Computed values

Q: What does r2SCAN meta-GGA give for LaMgNi<sub>2</sub>Ge<sub>2</sub> (space group P-3m1)?
A: The volume is 17.6 Å3/atom.

Q: What does r2SCAN meta-GGA give for hcp Sc (space group P63/mmc)?
A: The volume is 24.9 Å3/atom.
In the lab, it shows a volume of 25.00 Å³/atom (diffraction).

Task: estimate the r2SCAN+rVV10 result for NaTlS<sub>3</sub> (space group Cm).
Answer: volume 25.2 Å3/atom

Q: What does r2SCAN meta-GGA give for Fe<sub>2</sub>VGa (space group P4/mmm)?
A: The volume is 12.1 Å3/atom.

Q: What does r2SCAN+rVV10 give for C<sub>17</sub>H<sub>12</sub>ClNO<sub>5</sub> (space group P-1)?
A: The volume is 10.1 Å3/atom.

Q: What does r2SCAN+U+rVV10 give for SrMnSn<sub>2</sub>Br<sub>8</sub> (space group P2/m)?
A: The volume is 32.9 Å3/atom.

Q: What does r2SCAN meta-GGA give for Ti<sub>6</sub>NbZn (space group P4/mmm)?
A: The volume is 17.0 Å3/atom.

Task: estimate the r2SCAN meta-GGA result for SrTaRuAs<sub>2</sub> (space group I-4m2).
Answer: volume 21.1 Å3/atom

Task: estimate the r2SCAN+rVV10 result for Y<sub>4</sub>SnTe<sub>3</sub> (space group I4/mmm).
Answer: volume 29.3 Å3/atom

Q: What does r2SCAN meta-GGA give for SrLaAu<sub>2</sub> (space group P4/mmm)?
A: The volume is 27.5 Å3/atom.

Task: estimate the r2SCAN+U result for ZnFe<sub>2</sub>F<sub>6</sub> (space group P4<sub>2</sub>/mnm).
Answer: volume 12.0 Å3/atom

Q: What does r2SCAN meta-GGA give for Ca2Ag5Zn4 (space group Immm)?
A: The volume is 19.8 Å3/atom.

Task: estimate the r2SCAN meta-GGA result for BaRhPtGe2 (space group I-4m2).
Answer: volume 22.0 Å3/atom

Q: What does r2SCAN+rVV10 give for CsRb<sub>2</sub>Sb<sub>2</sub>Br<sub>9</sub> (space group P-3m1)?
A: The volume is 35.9 Å3/atom.

Q: What does r2SCAN meta-GGA give for AgZn2F5 (space group Cmcm)?
A: The volume is 12.9 Å3/atom.

Q: What does r2SCAN+U give for RbLa2CoO5 (space group P4/mbm)?
A: The volume is 15.3 Å3/atom.

Q: What does r2SCAN+rVV10 give for Cs<sub>3</sub>La<sub>2</sub>PaSe<sub>6</sub> (space group C2/m)?
A: The volume is 34.7 Å3/atom.

Q: What does r2SCAN meta-GGA give for Pt6CuZn10 (space group P-31m)?
A: The volume is 14.5 Å3/atom.

Task: estimate the r2SCAN meta-GGA result for Ti<sub>4</sub>SnBi (space group C2/m).
Answer: volume 18.8 Å3/atom

Q: What does r2SCAN meta-GGA give for HfTiRu (space group Amm2)?
A: The volume is 16.9 Å3/atom.

Q: What does r2SCAN meta-GGA give for Y<sub>8</sub>Pt (space group P-62m)?
A: The volume is 30.4 Å3/atom.

Task: estimate the r2SCAN meta-GGA result for Ba6Sr3Ir (space group Cmcm).
Answer: volume 57.3 Å3/atom

Q: What does r2SCAN+U give for Fe<sub>3</sub>O(TeO<sub>3</sub>)<sub>3</sub>Cl (space group P2<sub>1</sub>/c)?
A: The volume is 14.5 Å3/atom.

Q: What does r2SCAN meta-GGA give for CeCrP<sub>2</sub>N<sub>6</sub> (space group C2/c)?
A: The volume is 10.6 Å3/atom.